First-principles data

[HSE06] CdHgS₂ [Pna2₁], +1.5% (001) biaxial strain: cell parameter a = 7.349 Å, lattice constant b = 8.479 Å, lattice parameter c = 6.720 Å, mass per unit volume = 5.982 g/cm3, ⟨d_NN⟩ = 2.566 Å, shortest Hg–neighbor distance in the first coordination shell = 2.576 Å
[PBEsol] ReRh₅Ni₂ [I4/mmm]: cell parameter a = 3.785 Å, lattice parameter c = 14.41 Å, mass per unit volume = 13.15 g/cm3, ⟨d_NN⟩ = 2.580 Å, shortest Re–neighbor distance in the first coordination shell = 2.641 Å, largest Re–ligand distance in the first coordination shell = 2.677 Å
[PBEsol] Co3AuSn2 [P-3m1], no spin: cell parameter a = 4.288 Å, lattice parameter c = 5.357 Å, mass per unit volume = 11.89 g/cm3, ⟨d_NN⟩ = 2.575 Å
[PBEsol] manganese aluminum boride MAB phase, -1.2% (100) biaxial strain: cell parameter a = 2.891 Å, lattice constant b = 10.87 Å, lattice parameter c = 2.764 Å, mass per unit volume = 6.062 g/cm3, ⟨d_NN⟩ = 1.985 Å, shortest Al–neighbor distance in the first coordination shell = 2.236 Å; vs experimental value: Mn2AlB2 (Cmmm): a = 2.92, b = 11.061, c = 2.896 Å (powder XRD, on the paper's own axes)
[r²SCAN] ZnGaAlS4 [I-4], at 2 GPa: cell parameter a = 5.233 Å, lattice parameter c = 10.28 Å, mass per unit volume = 3.424 g/cm3, ⟨d_NN⟩ = 2.262 Å, shortest S–neighbor distance in the first coordination shell = 2.248 Å, largest S–ligand distance in the first coordination shell = 2.322 Å
[HSE06+D3] carbon dioxide phase III, at 0.5 GPa: cell parameter a = 5.462 Å, lattice parameter c = 6.468 Å, mass per unit volume = 1.695 g/cm3, ⟨d_NN⟩ = 1.162 Å, shortest O–neighbor distance in the first coordination shell = 1.162 Å, largest O–ligand distance in the first coordination shell = 1.162 Å; vs experimental value: CO2 (solid, Pa-3) at ambient pressure: density 1.557 g/cm³ (198 K)
[r²SCAN] barium nickel niobate (Ba₃NiNb₂O₉) [P3̄m1], uniaxially strained by -2.25% along [112̄0]: cell parameter a = 5.756 Å, lattice parameter c = 7.111 Å, mass per unit volume = 6.613 g/cm3, ⟨d_NN⟩ = 2.143 Å, shortest Ba–neighbor distance in the first coordination shell = 2.815 Å, largest Ba–ligand distance in the first coordination shell = 2.909 Å; vs experimental value: unstrained Ba3NiNb2O9 (1:2 ordered hexagonal perovskite, P-3m1): density 6.554 g/cm³ (theoretical density from lattice parameters); unstrained Ba3NiNb2O9 (P-3m1): a = 5.755, c = 7.065 Å (2 K, neutron powder diffraction)
[r²SCAN] Mg₂Zn₃O₅ [Imm2]: cell parameter a = 3.236 Å, lattice constant b = 16.15 Å, lattice parameter c = 4.526 Å, mass per unit volume = 4.559 g/cm3, ⟨d_NN⟩ = 1.966 Å, shortest Mg–neighbor distance in the first coordination shell = 1.960 Å
[r²SCAN] Ba₂InBiP [P2₁/m], at 0.5 GPa: cell parameter a = 8.236 Å, lattice constant b = 4.653 Å, lattice parameter c = 10.23 Å, mass per unit volume = 5.689 g/cm3, ⟨d_NN⟩ = 2.872 Å, mean Bi-site bond distance (CN = 2) = 3.000 Å
[r²SCAN] LaYTa₂O₈ [C2], -1% (001) biaxial strain: cell parameter a = 7.048 Å, lattice constant b = 11.10 Å, lattice parameter c = 5.112 Å, mass per unit volume = 7.693 g/cm3, ⟨d_NN⟩ = 1.977 Å, shortest Y–neighbor distance in the first coordination shell = 2.299 Å
[HSE06] SrMg₂Sb₂O₈ [R3̄], +1.5% (0001) biaxial strain: cell parameter a = 5.254 Å, lattice parameter c = 22.42 Å, mass per unit volume = 4.719 g/cm3, ⟨d_NN⟩ = 1.998 Å, shortest O–neighbor distance in the first coordination shell = 1.849 Å, largest O–ligand distance in the first coordination shell = 2.095 Å
[PBEsol] CoNiCu [P3m1], at 12 GPa: cell parameter a = 2.422 Å, lattice parameter c = 5.991 Å, mass per unit volume = 9.889 g/cm3, ⟨d_NN⟩ = 2.398 Å, shortest Co–neighbor distance in the first coordination shell = 2.386 Å, largest Co–ligand distance in the first coordination shell = 2.467 Å